Computed values

[DFT (PBEsol)] ZrMoO5 (C2/c): cell volume per atom = 17 A^3/atom
[r2SCAN+rVV10] GaB2N3 (Amm2): cell volume per atom = 10 A^3/atom
[PET-OMAD-S (machine-learned potential)] Mg2GaAl2 (P2/m): cell volume per atom = 18 A^3/atom
[SevenNet-0 (machine-learned potential)] MgZrPtAg (F-43m): cell volume per atom = 18 A^3/atom
[PET-MAD-S 1.6 (machine-learned potential)] SrCaF2 (R-3m): cell volume per atom = 23 A^3/atom
[DFT (PBEsol)] Ti2TaNbN4 (I4/mmm): cell volume per atom = 10 A^3/atom
[DFT (PBEsol)] In5AsSb4 (R-3m): cell volume per atom = 26 A^3/atom
[MS1] Fr4CuBr3 (Cmmm): cell volume per atom = 53 A^3/atom
[PET-OMAD-S+D3(BJ) (machine-learned potential)] pilsenite (Bi4Te3) (R-3m): cell volume per atom = 32 A^3/atom; vs experimental value: volume 34.22 Å³/atom (diffraction)
[rVV10] Pb2Sn2Se3Te (Amm2): cell volume per atom = 30 A^3/atom
[SevenNet-l3i5 (machine-learned potential)] MgRuNiAl (F-43m): cell volume per atom = 14 A^3/atom
[SevenNet-0+D3(BJ) (machine-learned potential)] Zn2Al3InSi2N8 (C2): cell volume per atom = 11 A^3/atom